First-principles data

Q: What does HSE06 give for AlAg2NaF6 in Fm-3m (remark: doubtful)?
A: The orientationally averaged effective hole mass (harmonic average) is 3.546 m0.

Task: estimate the LDA result for TiCdK2O4 in I-4.
Answer: formation enthalpy -2.33 eV/atom

Task: estimate the SevenNet-0 (machine-learned potential) result for Ag2UF6 in P-62m.
Answer: cell volume per atom 14.6 Å3/atom

Task: estimate the r²SCAN result for MoIrO5 in Amm2.
Answer: maximum distance from O to its first-shell neighbors 2.064 Å

Task: estimate the r²SCAN result for Ni3Co3Ge2Si4 in Pm (4 GPa) (remark: doubtful: the average over energy may be far from the value at the Fermi level itself, and can even change the other way).
Answer: DOS within ~0.4 eV of E_F 0.488 states/eV per atom

Task: estimate the LAK result for PtF2 in P42/mnm (remark: doubtful: a missing or small moment may come from starting with too little spin, or none).
Answer: DOS within ~0.2 eV of E_F 0.765 states/eV per atom

Q: What does MACE-MPA-0 (machine-learned potential) give for ordered In0.5Al0.5P0.75Sb0.25 in R3m?
A: The bulk modulus B is 70 GPa.

Q: What does PBEsol give for Cr4Ta3Hf in P4/mmm?
A: The formation enthalpy is 0.05 eV/atom.

Q: What does vdW-DF-cx give for ordered Mg0.5Cd0.25Hg0.25Se in I-42m?
A: The calculated minimum vertical band gap is 0.997 eV.

Task: estimate the vdW-DF result for W2VSi6 in Immm (ε_[100] = +1.6%, uniaxial).
Answer: DOS within ~0.2 eV of E_F 0.296 states/eV per atom

Task: estimate the PBEsol result for orthorhombic-I zirconium oxide in Pbca.
Answer: m_e* 1.35 m0

Task: estimate the r2SCAN+D4 result for C16H15 in P-1 (2 GPa).
Answer: calculated minimum vertical band gap 1.332 eV

Q: What does PBEsol give for ordered Sc0.5Ga0.5Y3N4 in P3m1?
A: The cell volume per atom is 15.8 Å3/atom.

Task: estimate the PBEsol result for PbHgBa in P63/mmc.
Answer: formation enthalpy -0.54 eV/atom

Task: estimate the HSE06 result for La6IrO12 in R-3 (+3% biaxial strain in the (0001) plane).
Answer: total magnetic moment per atom 0.16 Bohr magnetons per atom

Q: What does optB88-vdW give for IrZnLa2O6 in P21/c?
A: The DOS within ~0.4 eV of E_F is 0.533 states/eV per atom, the near-E_F spin polarization is -27.74 % and the highest spin moment of any atom is 0.503 μ_B.
Experiment gives IrZnLa2O6 (P21/c) an ordered moment of 0.87 μB (monoclinic double perovskite, for Ir, 1.8 K, neutron powder diffraction).

Q: What does r²SCAN give for NbCaBa2Se6 in C2/m?
A: The formation enthalpy is -1.60 eV/atom.

Task: estimate the M06-SX result for MoCa3O6 in C2/m.
Answer: calculated minimum vertical band gap 4.332 eV

Task: estimate the r2SCAN+D3(BJ) result for HfPt2S2Se4 in P3m1 (-0.8% biaxial strain in the (0001) plane).
Answer: strain energy 1.561 meV/atom and ⟨σ_∥⟩ (tension positive) -1.423 GPa

Task: estimate the PBEsol result for TaCo3 in I4/mmm.
Answer: cell volume per atom 11.7 Å3/atom
In the lab, TaCo3 (Pm-3m) shows a volume of 12.36 Å³/atom (diffraction).

Task: estimate the HSE06 result for ordered CaMg0.5Hg0.5As2 in I-4m2.
Answer: DOS within ~0.2 eV of E_F 0.082 states/eV per atom

Task: estimate the LDA result for Cu2Ag2Co in I4/mmm (biaxial ε_∥ = +1%, (001) plane).
Answer: DOS within ~0.2 eV of E_F 0.789 states/eV per atom, near-E_F spin polarization -63.83 %, highest spin moment of any atom 1.323 μ_B, μ_orb of the most magnetic element 0.106 μ_B, strain energy 0.430 meV/atom and ⟨σ_∥⟩ (tension positive) 0.653 GPa

Task: estimate the r2SCAN+rVV10 result for Ag2CoSc3 in Cmmm.
Answer: formation enthalpy -0.25 eV/atom

Task: estimate the r²SCAN result for Nb2WMoCo8 in P3m1.
Answer: Poisson's ratio (Hill) 0.306, polycrystalline P-wave velocity 6.386 km s⁻¹, transverse elastic wave velocity in the polycrystal 3.374 km s⁻¹ and Θ_D (elastic) 489.8 K

Q: What does r²SCAN give for Zn12ScHfY2 in P-6m2?
A: The crystallographic density D_x is 7.230 g/cm³, the nearest-neighbor distance averaged over all atoms is 2.732 Å, the a is 6.023 Å, the unit-cell edge length c is 8.668 Å and the average distance from the Sc site to its 12 nearest neighbors is 2.935 Å.

Task: estimate the PBEsol result for GaZnCo2Ir2Ti2 in P-4m2.
Answer: cell volume per atom 13.1 Å3/atom

Q: What does PBEsol give for WCs2Br4I2 in I4/mmm?
A: The cell volume per atom is 35.0 Å3/atom.

Task: estimate the PBEsol result for CoCuP2O7 in C2 (16 GPa) (remark: doubtful: the run may have ended in a false, metastable or unconverged electronic or spin state).
Answer: highest spin moment of any atom 2.684 μ_B

Q: What does r2SCAN+D3(BJ)-ATM+SOC give for Cd3Au4La in P4/mmm (lattice fixed to that of LaAu4Al3)?
A: The DOS within ~0.2 eV of E_F is 0.443 states/eV per atom.

Q: What does r2SCAN+D3(BJ) give for ordered Ta0.5Nb0.5S2 in P1?
A: The crystallographic density D_x is 5.729 g/cm³, the nearest-neighbor distance averaged over all atoms is 2.452 Å, the a is 7.192 Å, the b-axis length is 8.799 Å and the unit-cell edge length c is 8.807 Å.

Task: estimate the HISS result for C12H24N2S2 in P-1 (1.5 GPa).
Answer: m_e* 2.67 m0

Q: What does optPBE-vdW give for Mn3ReHf2 in R-3m?
A: The formation enthalpy is -0.34 eV/atom.